{"formula": "Rh", "case": "+1% (110) biaxial strain", "xc": "DFT (LDA)", "density of states within about 0.2 eV of the Fermi level [states/eV per atom]": 1.361, "mean Fermi velocity [10⁵ m/s]": 5.922}
{"formula": "rhombohedral Bi3Se4", "sg": "R-3m", "xc": "optB86b-vdW", "density of states within about 0.2 eV of the Fermi level [states/eV per atom]": 0.389}
{"formula": "B19 MoIr", "sg": "Pmma", "xc": "DFT (r2SCAN)", "density of states within about 0.2 eV of the Fermi level [states/eV per atom]": 0.652, "mean Fermi velocity [10⁵ m/s]": 5.676}
{"formula": "cubic V7Ru", "sg": "Im-3m", "xc": "PBEsol+SOC", "density of states within about 0.2 eV of the Fermi level [states/eV per atom]": 1.368}
{"formula": "In2ZnN", "sg": "Cmcm", "case": "-3% uniaxial strain along [100]", "xc": "DFT (r2SCAN)", "density of states within about 0.2 eV of the Fermi level [states/eV per atom]": 0.201, "energy relative to the unstrained cell [meV/atom]": 6.583, "uniaxial stress, positive in tension [GPa]": -4.299}
{"formula": "orthorhombic Ti3PtB4", "sg": "Pmmm", "xc": "SG4", "density of states within about 0.2 eV of the Fermi level [states/eV per atom]": 0.317}
{"formula": "trigonal TiMoSe2Te2", "sg": "P3m1", "xc": "vdW-DF-cx", "remark": "doubtful: the average over energy may be far from the value at the Fermi level itself, and can even change the other way", "density of states within about 0.2 eV of the Fermi level [states/eV per atom]": 0.327}
{"formula": "tetragonal HfMoN2", "sg": "P4/mmm", "xc": "DFT-PBEsol", "density of states within about 0.2 eV of the Fermi level [states/eV per atom]": 0.623, "mean Fermi velocity [10⁵ m/s]": 5.110}
{"formula": "hexagonal ScPdGa", "sg": "P6_3/mmc", "xc": "LDA (VWN)", "density of states within about 0.2 eV of the Fermi level [states/eV per atom]": 0.463}
{"formula": "TaN", "sg": "P-62m", "case": "+3% uniaxial strain along [1-100]", "xc": "MS2", "remark": "doubtful: the average over energy may be far from the value at the Fermi level itself, and can even change the other way", "density of states within about 0.2 eV of the Fermi level [states/eV per atom]": 0.100}
{"formula": "FeCo4Ni3", "sg": "Pmm2", "xc": "AM05", "density of states within about 0.2 eV of the Fermi level [states/eV per atom]": 1.071, "spin polarisation near the Fermi level [%]": -69.64, "largest spin moment on one atom [μB]": 2.446}
{"formula": "hexagonal Ti6PdSe2", "sg": "P-62m", "xc": "N12", "density of states within about 0.2 eV of the Fermi level [states/eV per atom]": 0.613}
{"formula": "rhombohedral SrTl2As2", "sg": "R-3m", "xc": "vdW-DF3-opt2", "density of states within about 0.2 eV of the Fermi level [states/eV per atom]": 0.093}
{"formula": "CuCoSe2", "sg": "P-4m2", "xc": "r2SCAN+rVV10", "remark": "not the ground state", "density of states within about 0.2 eV of the Fermi level [states/eV per atom]": 0.656, "mean Fermi velocity [10⁵ m/s]": 3.085, "spin polarisation near the Fermi level [%]": -16.43, "largest spin moment on one atom [μB]": 2.181}
{"formula": "tetragonal HfMnPd6", "sg": "P4/mmm", "xc": "HSE12s", "density of states within about 0.2 eV of the Fermi level [states/eV per atom]": 0.353, "spin polarisation near the Fermi level [%]": -5.42, "largest spin moment on one atom [μB]": 4.593}
{"formula": "orthorhombic GeSe", "sg": "Pmma", "xc": "r2SCAN+rVV10", "density of states within about 0.2 eV of the Fermi level [states/eV per atom]": 0.082}
{"formula": "monoclinic Au3Cu4In2", "sg": "C2/m", "case": "cell parameters taken from Au3Ag4In2", "xc": "AM05", "density of states within about 0.2 eV of the Fermi level [states/eV per atom]": 0.333}
{"formula": "hexagonal MnCoGe", "sg": "P6_3/mmc", "expt.": "ordered moment = 2.4 μB (hexagonal Ni2In-type, for Mn, NMR)", "xc": "DFT (LDA)", "density of states within about 0.2 eV of the Fermi level [states/eV per atom]": 0.787, "spin polarisation near the Fermi level [%]": -15.05, "largest spin moment on one atom [μB]": 2.171}
{"formula": "W", "case": "ε_[111] = -0.75%, uniaxial", "xc": "WC", "density of states within about 0.2 eV of the Fermi level [states/eV per atom]": 0.463, "mean Fermi velocity [10⁵ m/s]": 8.052, "energy relative to the unstrained cell [meV/atom]": 1.236, "uniaxial stress, positive in tension [GPa]": -3.179}
{"formula": "TiFe2Ga5", "sg": "I4/mmm", "xc": "DFT (r2SCAN)", "density of states within about 0.2 eV of the Fermi level [states/eV per atom]": 0.387, "spin polarisation near the Fermi level [%]": -9.10, "largest spin moment on one atom [μB]": 2.604}
{"formula": "Ti2Fe2RhPdAl2", "sg": "P-4m2", "xc": "HSE12s", "remark": "doubtful: the run may have ended in a false, metastable or unconverged electronic or spin state", "density of states within about 0.2 eV of the Fermi level [states/eV per atom]": 0.245, "spin polarisation near the Fermi level [%]": 96.09, "largest spin moment on one atom [μB]": 2.852}
{"formula": "cubic MgMnCoPt", "sg": "F-43m", "xc": "DFT (LDA)", "density of states within about 0.2 eV of the Fermi level [states/eV per atom]": 0.462, "mean Fermi velocity [10⁵ m/s]": 1.960, "spin polarisation near the Fermi level [%]": 59.33, "largest spin moment on one atom [μB]": 2.884}
{"formula": "cubic VF3Cl", "sg": "Pm-3m", "xc": "LAK", "remark": "doubtful: the run may have ended in a false, metastable or unconverged electronic or spin state", "density of states within about 0.2 eV of the Fermi level [states/eV per atom]": 1.687, "spin polarisation near the Fermi level [%]": 12.97}
{"formula": "Ti3In5", "sg": "Cmmm", "xc": "DFT (LDA)", "density of states within about 0.2 eV of the Fermi level [states/eV per atom]": 0.686}